DFT results

When CuMnBiSe3 (P2_1/m) is calculated with DFT-PBEsol (remark: not the ground state), the bulk modulus B_0 is 54 GPa. When V3C2 (P4/mbm) is calculated with DFT-r2SCAN, the bulk modulus B_0 is 301 GPa. We ran DFT-r2SCAN on PbBi2O6 (P-31m) and found that its bulk modulus B_0 is 87 GPa. When Hf4SiP (P4/mcc) is calculated with PET-OMAD-S (machine-learned potential), the bulk modulus B_0 is 130 GPa. We ran PET-OMAD-S (machine-learned potential) on Sc6Ge2PTe3 (C2/m) and found that its bulk modulus B_0 is 75 GPa. We ran MACE-MPA-0 (machine-learned potential) on MnCoPdAu6 (Cm) and found that its bulk modulus B_0 is 139 GPa. We ran GFN1-xTB (tight binding) on SnSi2N4 (P2_1/m) (remark: doubtful: it relaxed to a cell whose proportions differ from the given one's by over 8%) and found that its bulk modulus B_0 is 110 GPa. When RbK2Cl3 (Immm) is calculated with DFT-PBEsol, the bulk modulus B_0 is 18 GPa. We ran DFT-PBEsol on FrRbK2Br3Cl (Pm) and found that its bulk modulus B_0 is 15 GPa. When Ag5F3Br2 (C2/m) is calculated with DFT-PBEsol, the bulk modulus B_0 is 52 GPa. We ran rVV10 on InGa3TeSe3 (Cm) and found that its bulk modulus B_0 is 27 GPa. When KSrBr3 (R-3) is calculated with DFT-PBEsol, the bulk modulus B_0 is 15 GPa. When CsRbAg6Te3S (Cm) is calculated with DFT-HSE06, the bulk modulus B_0 is 9 GPa. When InGaAsSb (P3m1) is calculated with DFT-PBEsol, the bulk modulus B_0 is 53 GPa. We ran DFT-PBEsol on SrAg2GaGe (I4mm) and found that its bulk modulus B_0 is 70 GPa. When TiCu5Au4 (C2/m) is calculated with MACE-MPA-0 (machine-learned potential), the bulk modulus B_0 is 134 GPa. When Co2Pt2Ni5 (C2/m) is calculated with DFT-PBEsol, the bulk modulus B_0 is 241 GPa. We ran DFT-HSE06 on Zr3RuLiZn (I4/mmm) and found that its bulk modulus B_0 is 113 GPa. When Mg2LaInSi (I4mm) is calculated with DFT-PBEsol, the bulk modulus B_0 is 60 GPa. When TaPtNiCu (I-4m2) is calculated with EAM (force field), the bulk modulus B_0 is 199 GPa. We ran EAM (force field) on Fe3Al (Immm) and found that its bulk modulus B_0 is 146 GPa. Experimentally, Fe3Al (Fm-3m) has a bulk modulus of 147 GPa (sound velocities). When Li2IrI3Br3 (P1) is calculated with rVV10, the bulk modulus B_0 is 20 GPa. When Nb4Pt5 (I4/mmm) is calculated with PET-OMat-S (machine-learned potential), the bulk modulus B_0 is 217 GPa. We ran PET-OMat-S (machine-learned potential) on Al2GaTe3 (C2/m) and found that its bulk modulus B_0 is 46 GPa. When WNi2Pt4Cu5 (Cm) is calculated with SevenNet-l3i5 (machine-learned potential) (remark: doubtful: it relaxed to a cell whose proportions differ from the given one's by over 8%), the bulk modulus B_0 is 190 GPa. When Nb4CoAg2 (Cmmm) is calculated with DFT-PBEsol, the bulk modulus B_0 is 191 GPa. When Pt2AgCu4 (R3m) is calculated with PET-MAD-S 1.6 (machine-learned potential), the bulk modulus B_0 is 160 GPa. When Ca3Y3As2PS3 (Cm) is calculated with DFT-PBEsol, the bulk modulus B_0 is 68 GPa. We ran PET-MAD-S 1.6 (machine-learned potential) on ZrTa5Ru8Ga2 (P2/m) and found that its bulk modulus B_0 is 183 GPa. When Ta2IrAl3 (P6_3/mmc) is calculated with PET-OMat-S (machine-learned potential), the bulk modulus B_0 is 175 GPa. When Cr3Pd7 (C2/m) is calculated with DFT-PBEsol (remark: not the ground state), the bulk modulus B_0 is 180 GPa. We ran DFT-PBEsol on vacancy-ordered double perovskite Rb2TiCl6 and found that its bulk modulus B_0 is 14 GPa.